Computed values

Within r2SCAN, trigonal CoAuAgSn2 (P3m1) is found to have a cell parameter a of 4.357 Å, a c-axis length of 5.794 Å, a crystallographic density D_x of 10.48 g/cm^3, an average nearest-neighbour interatomic distance of 2.688 Å and a minimum distance between any two atoms of 2.577 Å. Within r2SCAN, tetragonal CaPt4P2 (P42/mnm) is found to have a density of states within about 0.4 eV of the Fermi energy of 0.436 states/eV per atom. Within PET-OMat-S (machine-learned potential), a neutral interstitial C atom in hexagonal VWRh6 (P-6m2) (24-atom simulation cell, with respect to the elemental phases) is found to have an energy of formation of 1.5 eV. Within MACE-MPA-0 (machine-learned potential), Bi substituting for Ge in a sheet of Ge2AlTaO6 (1 in 6) is found to have a ΔE_sub of 1.4 eV. tetragonal KHI2 (I4/mcm) was studied in vdW-DF-cx, where its cell volume per atom equals 34 Å³/atom. When CdS (P63mc) is measured, the volume is 25.12 Å³/atom (diffraction). wurtzite CdS (P63mc) was studied in HSE06, where its cell volume per atom equals 26 Å³/atom. A neutral Ca vacancy (next to 4 Ca and 12 Ni) in Ca3LaNi8 (R3m) (36-atom cell) was studied in optPBE-vdW, where its density of states within about 0.4 eV of the Fermi energy equals 0.799 states/eV per atom. P incorporated on the Bi sublattice in rhombohedral Pd3AuBi2Sb6 (R-3) (1 out of 8) was studied in r²SCAN+SOC (remark: doubtful: it includes the strain energy of another functional's geometry), where its ΔE_sub equals 0.1 eV.